DFT results

We ran r²SCAN on orthorhombic Mn₅CuGe₂ (Amm2, No. 38) (-2% uniaxial strain parallel to [010]) and found that its cell parameter a is 4.435 Å, its unit-cell edge length b is 5.253 Å, its lattice parameter c is 9.438 Å, its mass density is 7.304 g/cc, its average nearest-neighbour interatomic distance is 2.618 Å and its shortest bond length from Ge to its first coordination sphere is 2.626 Å. When trigonal HfMo₂CrN₄ (P3m1, No. 156) is calculated with r²SCAN, the cell parameter a is 2.938 Å, the lattice parameter c is 10.97 Å, the mass density is 9.684 g/cc and the average nearest-neighbour interatomic distance is 2.163 Å. We ran r2SCAN+D3(BJ) on monoclinic ordered WSe₀.₅Te₁.₅ (Pm, No. 6) (+0.75% (001) biaxial strain) and found that its cell parameter a is 6.304 Å, its unit-cell edge length b is 3.456 Å, its lattice parameter c is 7.011 Å, its mass density is 9.018 g/cc, its average nearest-neighbour interatomic distance is 2.655 Å and its shortest bond length from W to its first coordination sphere is 2.518 Å. We ran rev-vdW-DF2 on monoclinic SnPt₂S₃Se₃ (Cm, No. 8) and found that its cell parameter a is 12.03 Å, its unit-cell edge length b is 3.721 Å, its lattice parameter c is 9.193 Å, its mass density is 7.056 g/cc, its average nearest-neighbour interatomic distance is 2.457 Å and its β (conventional cell) is 105.7 degrees. When hexagonal UHg₂ (P6/mmm, No. 191) (+2.4% (0001) biaxial strain) is calculated with PBEsol, the cell parameter a is 5.183 Å, the lattice parameter c is 2.909 Å, the mass density is 15.69 g/cc, the average nearest-neighbour interatomic distance is 2.909 Å, the shortest bond length from U to its first coordination sphere is 2.909 Å and the longest U–X distance (X = first-shell neighbor) is 3.327 Å. In experiments on unstrained UHg2 (AlB2 type, P6/mmm), a = 4.98, c = 3.22 Å. In experiments on unstrained UHg2 (hexagonal, P6/mmm), the density is 15.29 g/cm³. When Ti3RhCo4Ir4 (P2/m) is calculated with r²SCAN, the cell parameter a is 5.305 Å, the unit-cell edge length b is 3.770 Å, the lattice parameter c is 8.417 Å, the mass density is 12.95 g/cc, the average nearest-neighbour interatomic distance is 2.598 Å and the β (conventional cell) is 107.6 degrees. We ran r²SCAN on monoclinic ordered Ge₀.₁₂₅Si₀.₈₇₅ (Cm, No. 8) (-1.6% (010) biaxial strain) and found that its cell parameter a is 12.61 Å, its unit-cell edge length b is 3.897 Å, its lattice parameter c is 6.584 Å, its mass density is 2.807 g/cc, its average nearest-neighbour interatomic distance is 2.331 Å and its shortest bond length from Ge to its first coordination sphere is 2.367 Å. When rhombohedral As₂Te₃ (+2.4% uniaxial strain parallel to [0001]) is calculated with HSE06+D3, the cell parameter a is 4.009 Å, the lattice parameter c is 30.05 Å, the mass density is 6.343 g/cc, the average nearest-neighbour interatomic distance is 2.832 Å, the shortest bond length from Te to its first coordination sphere is 2.801 Å and the longest Te–X distance (X = first-shell neighbor) is 2.959 Å. In experiments on unstrained As2Te3 (R-3m), a = 4.047, c = 29.492 Å (300 K, powder diffraction). In experiments on unstrained As2Te3 (monoclinic, C2/m), the density is 6.25 g/cm³. When Ta7NbC4 (Pm) is calculated with r²SCAN, the cell parameter a is 4.940 Å, the unit-cell edge length b is 3.075 Å, the lattice parameter c is 10.92 Å, the mass density is 14.09 g/cc, the average nearest-neighbour interatomic distance is 2.172 Å and the β (conventional cell) is 90.04 degrees. When cubic ZrCu₄Zn (F4̄3m, No. 216) is calculated with r²SCAN, the cell parameter a is 6.878 Å, the mass density is 8.385 g/cc and the average nearest-neighbour interatomic distance is 2.565 Å. When orthorhombic MoP₂ (Cmc2₁, No. 36) is calculated with r²SCAN, the cell parameter a is 3.162 Å, the unit-cell edge length b is 11.20 Å, the lattice parameter c is 5.002 Å, the mass density is 5.923 g/cc, the average nearest-neighbour interatomic distance is 2.267 Å and the shortest bond length from P to its first coordination sphere is 2.160 Å. In the lab, it shows a = 3.13, b = 11.12 Å (single crystal, single-crystal X-ray diffraction, on the paper's own axes). When Sn2H2Cl4 (P21/c) is calculated with r2SCAN+rVV10, the cell parameter a is 7.531 Å, the unit-cell edge length b is 6.189 Å, the lattice parameter c is 8.812 Å, the mass density is 3.220 g/cc, the average nearest-neighbour interatomic distance is 2.022 Å and the β (conventional cell) is 106.8 degrees. When D022 TaPd₃ (I4/mmm, No. 139) is calculated with r²SCAN, the cell parameter a is 3.901 Å, the lattice parameter c is 8.015 Å, the mass density is 13.62 g/cc, the average nearest-neighbour interatomic distance is 2.759 Å, the shortest bond length from Ta to its first coordination sphere is 2.759 Å and the longest Ta–X distance (X = first-shell neighbor) is 2.796 Å. Experiment gives it a = 3.88, c = 7.978 Å (diffraction). When monoclinic ZrPt₂Se₆ (C2/m, No. 12) (+1.2% (001) biaxial strain) is calculated with HSE06+D3, the cell parameter a is 14.22 Å, the unit-cell edge length b is 3.765 Å, the lattice parameter c is 8.081 Å, the mass density is 7.623 g/cc, the average nearest-neighbour interatomic distance is 2.525 Å and the shortest bond length from Pt to its first coordination sphere is 2.464 Å. When monoclinic ordered Sn₀.₅Ge₀.₅Se₀.₂₅Te₀.₇₅ (Pm, No. 6) is calculated with r2SCAN+rVV10, the cell parameter a is 4.690 Å, the unit-cell edge length b is 4.193 Å, the lattice parameter c is 11.86 Å, the mass density is 6.013 g/cc, the average nearest-neighbour interatomic distance is 2.724 Å and the β (conventional cell) is 90.70 degrees. We ran HSE06 on rhombohedral ordered CdHf₀.₅Ti₀.₅O₃ (R3, No. 146) (-1.5% uniaxial strain parallel to [0001]) and found that its cell parameter a is 5.393 Å, its lattice parameter c is 14.75 Å, its mass density is 7.338 g/cc, its average nearest-neighbour interatomic distance is 2.013 Å, its shortest bond length from Hf to its first coordination sphere is 2.016 Å and its longest Hf–X distance (X = first-shell neighbor) is 2.140 Å. We ran rVV10 on monoclinic C₃₁H₁₉N₃ (Cc, No. 9) and found that its cell parameter a is 16.57 Å, its unit-cell edge length b is 14.04 Å, its lattice parameter c is 9.114 Å, its mass density is 1.365 g/cc, its average nearest-neighbour interatomic distance is 1.169 Å and its β (conventional cell) is 95.75 degrees. We ran r²SCAN on tetragonal La₄BiS₇ (P4̄m2, No. 115) (P = 1 GPa) and found that its cell parameter a is 4.096 Å, its lattice parameter c is 17.10 Å, its mass density is 5.724 g/cc, its average nearest-neighbour interatomic distance is 2.900 Å, its shortest bond length from Bi to its first coordination sphere is 2.897 Å and its longest Bi–X distance (X = first-shell neighbor) is 2.897 Å. We ran PBEsol on SrVF6 (R-3m) (spins ferromagnetic) and found that its cell parameter a is 7.146 Å, its lattice parameter c is 6.857 Å, its mass density is 4.149 g/cc and its average nearest-neighbour interatomic distance is 1.947 Å. We ran PBE on Ho2V3Au (P63/mmc) and found that its cell parameter a is 5.256 Å and its lattice parameter c is 9.458 Å. When cubic ordered Zr₀.₅Ti₀.₅Ir₃ (Fm3̄m, No. 225) is calculated with r²SCAN, the cell parameter a is 7.821 Å, the mass density is 17.94 g/cc, the average nearest-neighbour interatomic distance is 2.765 Å, the shortest bond length from Ir to its first coordination sphere is 2.765 Å and the longest Ir–X distance (X = first-shell neighbor) is 2.765 Å. We ran r²SCAN on hexagonal ordered Ta₀.₅Nb₀.₅C (P6̄m2, No. 187) and found that its cell parameter a is 3.104 Å, its lattice parameter c is 5.356 Å, its mass density is 11.07 g/cc, its average nearest-neighbour interatomic distance is 2.235 Å, its shortest bond length from Nb to its first coordination sphere is 2.240 Å and its longest Nb–X distance (X = first-shell neighbor) is 2.240 Å. We ran r²SCAN on orthorhombic Hf₃SiC (Cmcm, No. 63) (-1.6% (001) biaxial strain) and found that its cell parameter a is 3.365 Å, its unit-cell edge length b is 10.86 Å, its lattice parameter c is 8.754 Å, its mass density is 11.95 g/cc, its average nearest-neighbour interatomic distance is 2.349 Å and its shortest bond length from Hf to its first coordination sphere is 2.259 Å. We ran HSE06+D3 on triclinic C₇H₆ClNO₂ (P1̄, No. 2) (P = 3 GPa) and found that its cell parameter a is 3.539 Å, its unit-cell edge length b is 5.376 Å, its lattice parameter c is 16.57 Å, its mass density is 1.844 g/cc, its average nearest-neighbour interatomic distance is 1.194 Å and its shortest bond length from H to its first coordination sphere is 1.078 Å. Measurements on C7H6ClNO2 (P-1) find a = 3.872, b = 5.807, c = 17.372 Å (single crystal, 293 K, single-crystal X-ray diffraction, on the paper's own axes). When monoclinic ZrTi₄Ir (C2/m, No. 12) (+0.75% (001) biaxial strain) is calculated with r²SCAN, the cell parameter a is 9.886 Å, the unit-cell edge length b is 4.561 Å, the lattice parameter c is 5.577 Å, the mass density is 7.538 g/cc, the average nearest-neighbour interatomic distance is 2.664 Å and the shortest bond length from Zr to its first coordination sphere is 2.788 Å. We ran r²SCAN on Cd5Zn2STe6 (Cm) and found that its cell parameter a is 14.79 Å, its unit-cell edge length b is 4.475 Å, its lattice parameter c is 13.45 Å, its mass density is 5.585 g/cc, its average nearest-neighbour interatomic distance is 2.651 Å and its β (conventional cell) is 95.44 degrees. When orthorhombic Lu₂ZnNi₂ (Immm, No. 71) (-4.5% uniaxial strain parallel to [100]) is calculated with r²SCAN, the cell parameter a is 3.943 Å, the unit-cell edge length b is 5.374 Å, the lattice parameter c is 8.012 Å, the mass density is 10.42 g/cc, the average nearest-neighbour interatomic distance is 2.582 Å and the shortest bond length from Lu to its first coordination sphere is 2.800 Å. When rhombohedral In₃VO₇ (R3m, No. 160) (-2% (0001) biaxial strain) is calculated with HSE06, the cell parameter a is 8.493 Å, the lattice parameter c is 7.686 Å, the mass density is 5.264 g/cc, the average nearest-neighbour interatomic distance is 1.882 Å, the shortest bond length from In to its first coordination sphere is 2.037 Å and the longest In–X distance (X = first-shell neighbor) is 2.281 Å. When orthorhombic Ga₄AlB₃N₈ (Pmm2, No. 25) is calculated with r²SCAN, the cell parameter a is 2.914 Å, the unit-cell edge length b is 5.862 Å, the lattice parameter c is 8.492 Å, the mass density is 5.156 g/cc and the average nearest-neighbour interatomic distance is 1.751 Å. When Hg2Sn2AsSb3 (P1) is calculated with PBEsol, the cell parameter a is 6.421 Å, the unit-cell edge length b is 6.434 Å, the lattice parameter c is 7.770 Å, the mass density is 6.837 g/cc and the average nearest-neighbour interatomic distance is 2.704 Å. We ran r²SCAN on rhombohedral SnSi₈C (R3m, No. 160) (P = 9 GPa) and found that its cell parameter a is 3.668 Å, its lattice parameter c is 45.94 Å, its mass density is 3.307 g/cc, its average nearest-neighbour interatomic distance is 2.191 Å, its shortest bond length from Si to its first coordination sphere is 1.858 Å and its longest Si–X distance (X = first-shell neighbor) is 2.493 Å. When tetragonal ZrPt₆Ag (P4/mmm, No. 123) is calculated with r²SCAN, the cell parameter a is 3.999 Å, the lattice parameter c is 7.997 Å, the mass density is 17.78 g/cc, the average nearest-neighbour interatomic distance is 2.819 Å, the shortest bond length from Pt to its first coordination sphere is 2.815 Å and the longest Pt–X distance (X = first-shell neighbor) is 2.840 Å.